Simulation summary

Formula	Symmetry	Case	Functional	Remark	Result	observed
lithium	No. 225	(111) plane strained biaxially by +1%	DFT (PBEsol)	-	density of states within about 0.2 eV of the Fermi energy 0.498 states/eV per atom; ⟨v_F⟩ 7.970 10⁵ m/s; E_strain 0.483 meV/atom; average in-plane stress (tensile positive) 0.331 GPa	-
ordered ZnSn0.5Ge0.5N2	No. 7	uniaxial strain ∥ [100]: +2%	PET-OMat-S (machine-learned potential)	-	E_strain 4.014 meV/atom; longitudinal stress in uniaxial tension (+) or compression (−) 4.989 GPa	-
Si	I-43m	-	spline MEAM (force field)	-	atomic volume 22.0 A^3/atom	Si (Fd-3m): volume 20.02 Å³/atom (diffraction)
pentaniobium trisilicide	No. 140	(001) plane strained biaxially by +2%	CHGNet 0.3.0 (machine-learned potential)	-	E_strain 5.287 meV/atom; average in-plane stress (tensile positive) 2.667 GPa	-
PbMgSSe	P3m1	on the lattice of PbCdSSe	DFT (PBE)	-	mean distance to the closest neighbouring atom 2.680 Å; avg. NN distance at the Mg site (4 neighbors) 2.638 Å	-
Co2Ni2Pt	No. 160	-	DFT (PBEsol)	-	density of states within about 0.2 eV of the Fermi energy 1.194 states/eV per atom; spin polarization near E_F -72.69 %; largest atomic spin magnetic moment 1.754 μ_B	-
yttrium oxytelluride	No. 139	-	PET-OMat-S (machine-learned potential)	-	atomic volume 19.4 A^3/atom	-
CdHg2Se3	No. 156	-	PBE0	doubtful: the run may have ended in a false, metastable or unconverged electronic or spin state	calculated smallest direct gap 0.385 eV	-